Crystal; Space group; System; Theory; Remark; Result; expt.
Cr₃Mn₂Si₉Zn; I4mm, #107; -; r2SCAN meta-GGA; -; volume 11.6 Å³/atom; -
GeLiZn₂; Fm-3m, #225; -; r2SCAN meta-GGA; -; volume 15.5 Å³/atom; -
tungsten monoxide; Pm-3m, #221; -; r2SCAN meta-GGA; the magnetic order is undecided; "largest atomic moment 0.18 μB; magnetisation 0.00 T; size of the spin polarisation at Fermi level 0.0 %; lead of parallel spins over the best other order 0.0 meV per magnetic atom"; -
AgBe3AlS5; P3m1; -; r2SCAN meta-GGA; -; energy of formation -1.06 eV/atom; -
AsPdSr; P6₃/mmc, #194; -; r2SCAN meta-GGA; -; "plasma energy in r2SCAN 4.65 eV; resistivity at 300 K of a square wire 8 nm wide in r2SCAN 30.5 μΩ cm; phonon-limited resistivity at 77 K by Ziman's formula in r2SCAN 6.23 μΩ cm; rise of the phonon-limited resistivity with temperature at 300 K in r2SCAN 0.35 % per K; Drude lifetime of the electrons at 300 K in r2SCAN 7.2 fs; ratio of the highest to the lowest resistivity by direction in r2SCAN 24.06"; -
Bi₂K₃Y; P6₃mc, #186; -; r2SCAN+rVV10; -; volume 41.0 Å³/atom; -
Bi₂Br₇Cs; P-1, #2; -; phonons at Γ and the response to a field (r2SCAN+rVV10); -; "static permittivity, as AMSET was given it 11.4; polar phonon's effective energy 17 meV"; -
TiGeO4; P21/c; -; r2SCAN meta-GGA; -; computed band gap 1.95 eV; -
Lu₂NiPd; P4/mmm, #123; -; r2SCAN meta-GGA; -; volume 18.7 Å³/atom; -
gamma-manganese dioxide; C2/m, #12; -; r2SCAN+U; -; volume 9.7 Å³/atom; volume 9.73 Å³/atom (diffraction)
AcF₂I; R-3m, #166; -; GGA-PBEsol; -; energy of formation -3.37 eV/atom; -
CdSr₂; I4/mmm, #139; -; r2SCAN meta-GGA; -; net moment 0.00 μB/atom; -
Ca₂H₆NiRh; Fm-3m, #225; -; r2SCAN meta-GGA; -; resistivity at 300 K of a square wire 8 nm wide in r2SCAN 5.9 μΩ cm; -
Cl₄CuLi₃; Pm-3m, #221; -; r2SCAN meta-GGA; -; "electronic permittivity 3.56; lowest optical vibration 33 cm⁻¹; highest vibration at Γ, with the longitudinal shift 346 cm⁻¹; frequency of Cu in step with its own copies 46 cm⁻¹"; -
Be₂HSi₃Th₃; P-62m, #189; -; r2SCAN meta-GGA; -; net moment 0.00 μB/atom; -
CdCl2-type manganese chloride; -; -; HSE06 hybrid DFT; -; computed least direct gap 5.10 eV; -
Hf₂Li₁₀MoN₈; P2₁, #4; -; r2SCAN meta-GGA; -; mean electron mass 1.05 m_e; -
CaSn; P4/mmm, #123; wavelength: 555, thickness: 10; PBEsol, from the optical spectrum; -; plasma energy of the free electrons 5.99 eV; -
O₆PSrV; P2₁/c, #14; -; r2SCAN meta-GGA; -; energy of formation -2.82 eV/atom; -
HLiPd; P4mm, #99; -; r2SCAN meta-GGA; -; "density 6.46 g/cm³; states at Fermi level 0.22 per eV per atom"; -
CaIO₇Sb; Imma, #74; -; HSE06 hybrid DFT; -; computed band gap 2.89 eV; -
BeSi₃Zr₂; P-6m2, #187; -; r2SCAN meta-GGA; -; volume 15.5 Å³/atom; -
KC2O3F3; Pm; -; r2SCAN meta-GGA; -; net moment 0.00 μB/atom; -
IrLuSi; Pnma, #62; -; GGA-PBE; -; net moment 0.00 μB/atom; -